r2SCAN+D3(BJ) run on WMoAs2Br2 (P3m1), Br-site Se (next to 3 Mo), substituted fraction x = 1/8 finished: computed maximum bandgap in the neighbourhood of the Fermi energy = 0.482 eV, computed energy separation between the highest filled and lowest empty states = 0.000 eV
RS-DDH run on Sr4Al6O12S (I-43m) finished: computed maximum bandgap in the neighbourhood of the Fermi energy = 6.055 eV, computed energy separation between the highest filled and lowest empty states = 6.055 eV
DD-r2SCANH run on BeLa3CrS7 (P6_3), neutral O in an interstitial position, cell size N_atoms = 24 (remark: not the ground state) finished: computed maximum bandgap in the neighbourhood of the Fermi energy = 2.145 eV, computed energy separation between the highest filled and lowest empty states = 2.145 eV, net magnetic moment of the simulation cell (spin only) = 6 μ_B, highest spin magnetic moment among all atomic sites = 3.060 μ_B
PBEsol run on calcite-type AlBO3, Al-site Mn, substituted fraction x = 1/8 (remark: doubtful) finished: computed maximum bandgap in the neighbourhood of the Fermi energy = 1.659 eV
r2SCAN run on SnSi2N4 (Cc), neutral Sn monovacancy, cell size N_atoms = 28 finished: computed maximum bandgap in the neighbourhood of the Fermi energy = 1.004 eV, computed energy separation between the highest filled and lowest empty states = 0.717 eV
B3PW91 run on Cd5ZnS5Te (P3m1), neutral Cd vacancy (site 5 of 5), 36-atom cell (remark: doubtful) finished: computed maximum bandgap in the neighbourhood of the Fermi energy = 0.466 eV, net magnetic moment of the simulation cell (spin only) = 0.500 μ_B, highest spin magnetic moment among all atomic sites = 0.108 μ_B
HSE03 run on Ga3Al3P4As2 (P-4m2), Ga-site In (next to 4 As), substituted fraction x = 1/12 finished: computed maximum bandgap in the neighbourhood of the Fermi energy = 1.880 eV, computed energy separation between the highest filled and lowest empty states = 1.880 eV
HSE06 run on Tl3CoCl5 (I4/mcm) finished: computed maximum bandgap in the neighbourhood of the Fermi energy = 3.764 eV, computed energy separation between the highest filled and lowest empty states = 3.764 eV, highest spin magnetic moment among all atomic sites = 2.643 μ_B
r2SCAN+rVV10 run on Sc2In3GaN6 (Cm), N-site As (site 6 of 6), substituted fraction x = 1/24 finished: computed maximum bandgap in the neighbourhood of the Fermi energy = 1.101 eV, computed energy separation between the highest filled and lowest empty states = 1.101 eV
WC run on Li5HF4 (R-3m) finished: computed maximum bandgap in the neighbourhood of the Fermi energy = 5.140 eV, computed energy separation between the highest filled and lowest empty states = 5.140 eV
DD-RSH-CAM run on Sr3VN3 (Cmcm), neutral Sr monovacancy (site 1 of 2), cell size N_atoms = 28 (remark: doubtful) finished: computed maximum bandgap in the neighbourhood of the Fermi energy = 0.994 eV
HSE06 run on TaCoGe (F-43m), Co-site Ru, substituted fraction x = 1/8 finished: computed maximum bandgap in the neighbourhood of the Fermi energy = 1.271 eV, computed energy separation between the highest filled and lowest empty states = 0.000 eV
r2SCAN run on Na3MoO3F3 (R3) finished: computed maximum bandgap in the neighbourhood of the Fermi energy = 4.434 eV, computed energy separation between the highest filled and lowest empty states = 4.434 eV
HSE06 run on BaCaS2 (P63/mmc), Na substituting for Ca, 1 in 8 (remark: doubtful: the k-mesh, or the interpolation on it, may be too coarse) finished: computed maximum bandgap in the neighbourhood of the Fermi energy = 2.970 eV
HSE06 run on MgGa2Te4 (I-4), Mg-site Cd, substituted fraction x = 1/5 finished: computed maximum bandgap in the neighbourhood of the Fermi energy = 2.202 eV, computed energy separation between the highest filled and lowest empty states = 2.202 eV
PBEsol run on β-Al2TiO5 (Cmcm), Ge substituting for O (next to 3 Al and 1 Ti), 1 in 30 finished: computed maximum bandgap in the neighbourhood of the Fermi energy = 2.029 eV, computed energy separation between the highest filled and lowest empty states = 0.981 eV
r2SCAN run on ZnCdTe2 (P3m1) finished: computed maximum bandgap in the neighbourhood of the Fermi energy = 1.247 eV, computed energy separation between the highest filled and lowest empty states = 1.247 eV
DD-RSH-CAM run on SrBiO3 (C2/c) finished: computed maximum bandgap in the neighbourhood of the Fermi energy = 1.739 eV, computed energy separation between the highest filled and lowest empty states = 1.739 eV
HSE06 run on beta-Li3TaO4 (C2/c), S substituting for O (site 4 of 4), 1 in 16 finished: computed maximum bandgap in the neighbourhood of the Fermi energy = 4.306 eV, computed energy separation between the highest filled and lowest empty states = 4.306 eV [lab value: undoped Li3TaO4 (C2/c): smallest direct gap = 4.85 eV (diffuse reflectance)]
r2SCAN+D3(BJ) run on InGa5P4As2 (C222), Ga-site Zn (site 1 of 3), substituted fraction x = 1/10 finished: computed maximum bandgap in the neighbourhood of the Fermi energy = 1.363 eV, computed energy separation between the highest filled and lowest empty states = 0.000 eV
HSE06 run on Ba2HgO2Br2 (C2/m) finished: computed maximum bandgap in the neighbourhood of the Fermi energy = 4.920 eV, computed energy separation between the highest filled and lowest empty states = 4.920 eV
HSE12s run on Sr3Cr2O8 (C2), neutral Sr monovacancy (8-fold site), cell size N_atoms = 26 (remark: doubtful) finished: computed maximum bandgap in the neighbourhood of the Fermi energy = 2.918 eV
r2SCANh run on BaCoS2O8 (C2/m) finished: computed maximum bandgap in the neighbourhood of the Fermi energy = 3.647 eV, computed energy separation between the highest filled and lowest empty states = 3.647 eV, highest spin magnetic moment among all atomic sites = 2.701 μ_B
HSE06 run on Na2NbVS4 (P-6m2) (remark: doubtful: a missing or small moment may come from starting with too little spin, or none) finished: computed maximum bandgap in the neighbourhood of the Fermi energy = 0.325 eV, computed energy separation between the highest filled and lowest empty states = 0.325 eV
HSE06 run on CrN2 (P6_3/mmc) finished: computed maximum bandgap in the neighbourhood of the Fermi energy = 0.753 eV, computed energy separation between the highest filled and lowest empty states = 0.753 eV
HSE06 run on TiSi2C3 (P3m1), neutral H interstitial, 54-atom cell finished: computed maximum bandgap in the neighbourhood of the Fermi energy = 1.848 eV, computed energy separation between the highest filled and lowest empty states = 0.000 eV
DD-RSH-CAM run on Ga2Te5 (I4/m), Ni substituting for Te (4-fold site), 1 in 20 finished: computed maximum bandgap in the neighbourhood of the Fermi energy = 1.643 eV, computed energy separation between the highest filled and lowest empty states = 1.643 eV [lab value: Ga2Te5 (I4/m): smallest direct gap = 1.36 eV (film, optical absorption corrected for scattering)]
DD-RSH-CAM run on hexagonal YGaO3 (P6_3cm) finished: computed maximum bandgap in the neighbourhood of the Fermi energy = 6.211 eV, computed energy separation between the highest filled and lowest empty states = 6.211 eV
HSE06 run on BaCu3O4 (Cmmm), Co substituting for Cu (site 2 of 2), 1 in 12 (remark: doubtful) finished: computed maximum bandgap in the neighbourhood of the Fermi energy = 2.037 eV, computed energy separation between the highest filled and lowest empty states = 2.037 eV, net magnetic moment of the simulation cell (spin only) = 6 μ_B, highest spin magnetic moment among all atomic sites = 2.598 μ_B
LDA run on ScSb3Se4Te2, Sb-site Cd (site 3 of 3) in a sheet, substituted fraction x = 1/6 finished: computed maximum bandgap in the neighbourhood of the Fermi energy = 1.007 eV, computed energy separation between the highest filled and lowest empty states = 0.000 eV
HSE06 run on Bi2Pt2O7 (Fd-3m), Al substituting for Pt, 1 in 8 finished: computed maximum bandgap in the neighbourhood of the Fermi energy = 2.011 eV, computed energy separation between the highest filled and lowest empty states = 0.000 eV
optB86b-vdW run on CaSn2Br6 (C2/m), Sn-site Ag, substituted fraction x = 1/6 finished: computed maximum bandgap in the neighbourhood of the Fermi energy = 2.325 eV, computed energy separation between the highest filled and lowest empty states = 0.000 eV